DFT results

According to r²SCAN+D3(BJ)-ATM, a neutral nitrogen monovacancy (3-fold site) in Hf3N2O3 in Cmc21, no. 36 (32-atom cell, from the pure elements) (remark: doubtful: it includes the strain energy of another functional's geometry) has a ΔEf of 5.11 eV.
According to HISS, a (110)-oriented Ag7In3 surface in C2/m, no. 12 (8.1 Å film) (remark: doubtful: it includes the strain energy of another functional's geometry) has a γ_surf of 0.86 J/m^2.
According to AM05, In2BiSbS4 in P2/m has a density of states N(E) averaged over approximately EF ± 0.4 eV of 0.167 states/eV per atom.
At the HISS level, a (111)-oriented Ca6Mg2O surface in Fm-3m, no. 225 (5.8 Å film) shows a calculated bandgap energy of 0.00 eV.
At the HSE06 level, a lead-for-sodium substitution in NaRbS in P4/nmm, no. 129 (1 in 8) (remark: doubtful: it includes the strain energy of another functional's geometry) shows a ΔE_sub of 3.30 eV.
According to r²SCAN+rVV10, a (110)-oriented AuBa3 surface in Cmcm, no. 63 (8.4 Å film) has a calculated bandgap energy of 0.00 eV.
According to r²SCAN, a neutral nickel monovacancy (site 2 of 5) in CoFe4Ni11 in C2/m, no. 12 (48-atom cell) has a density of states N(E) averaged over approximately EF ± 0.4 eV of 0.541 states/eV per atom, an electron spin polarization in an energy window around EF of -51.42 %, a net spin magnetic moment per cell of 64.89 μB and a largest on-site spin moment of 3.220 μB.
At the HSE06 level, a carbon-for-germanium substitution (site 2 of 6) in ordered Sn0.3Ge0.6Si0.1 in Cm, no. 8 (1 in 18) shows a ΔE_sub of 2.62 eV.
At the PBEsol level, AgBi2S3Cl in P21/m shows a cell volume per atom of 22.5 Å³/atom. When it is measured, the volume is 23.39 Å³/atom (diffraction).
At the r²SCAN level, a tungsten-for-germanium substitution in α-cristobalite germania (1 in 8) shows a ΔE_sub of 1.73 eV.
According to HSE06, EuIr2Si2 in I4/mmm, no. 139 has a calculated bandgap energy of 0.00 eV. As measured, it has a band gap of 0 eV (a metal, no gap).
At the r²SCAN+rVV10 level, Ge2NiPtTi2 in P-4m2, no. 115 shows an excess enthalpy over a mechanical mixture of F-43m TiPtGe and F-43m TiNiGe of 21.48 meV per atom.
According to r²SCAN, an iron-for-zinc substitution in zinc metasilicate ilmenite (1 in 8) has an a-axis lattice constant of 4.748 Å, a c lattice constant of 13.81 Å, an average bond length at the dopant site (3 nearest neighbors) of 2.021 Å and a volume change per atom of 0.313 %.
According to PBEsol, Ba substituting for K (site 2 of 2) in K2SrSnCl6 in R3 (1 in 6) has a net spin magnetic moment per cell of 1 μB and a largest on-site spin moment of 0.241 μB.
According to HSE06, the (11-20) surface of Hg2Zn3Se2Te3 in R3m (4.3 Å film) has an ionization potential of 5.90 eV.
At the r²SCAN level, a tungsten-for-molybdenum substitution in MoTa2 in C2/m, no. 12 (1 in 12) shows a ΔE_sub of 0.20 eV.